First-principles data

Formula & Space group & Case & Functional & Average volume per atom [A^3/atom] & experimental value \\
\hline
indium gallium zinc oxide & R3m & +1% biaxial strain in the (0001) plane & PBEsol & 11.8 & - \\
Ba$_2$LaTaO$_6$ & C2/m & +1% biaxial strain in the (001) plane & PW91 & 16.7 & - \\
Ag2CoAl & P3m1 & - & PBEsol & 14.6 & - \\
Cd$_3$PbTe$_4$ & Amm2 & - & PET-OMat-S (machine-learned potential) & 39.4 & - \\
KBiHf$_2$O$_6$ & Amm2 & at 8 GPa & PBEsol & 13.3 & - \\
WMoO6 & Fm-3m & - & PBE & 14.0 & - \\
In$_5$PAs$_4$ & I$\bar{4}$ & -1% uniaxial strain along [100] & GFN1-xTB (tight binding) & 27.7 & - \\
Cu2SeBr2 & Pmmm & at 4 GPa & r2SCAN+D3(BJ) & 22.6 & - \\
Cu$_2$SeTe & P$\bar{6}$m2 & -1.6% uniaxial strain along [0001] & PBEsol & 18.0 & - \\
AgZn$_3$ & P$\bar{6}$m2 & +2.4% biaxial strain in the (0001) plane & r2SCAN & 15.5 & - \\
Hg$_2$AsF & R3m & - & PBE & 26.8 & - \\
NaCl-type scandium monoantimonide & - & - & RPBE & 26.1 & volume 25.14 Å³/atom (diffraction) \\
sphalerite-type cadmium(II) telluride & - & - & r2SCAN & 34.9 & volume 34.01 Å³/atom (diffraction) \\
MgGeZnO$_3$ & P3m1 & - & PBE & 13.6 & - \\
ScGe$_2$SbTe$_5$ & P3m1 & - & rev-vdW-DF2 & 29.2 & - \\
InAg$_7$O$_4$ & P2/m & - & PBE & 19.2 & - \\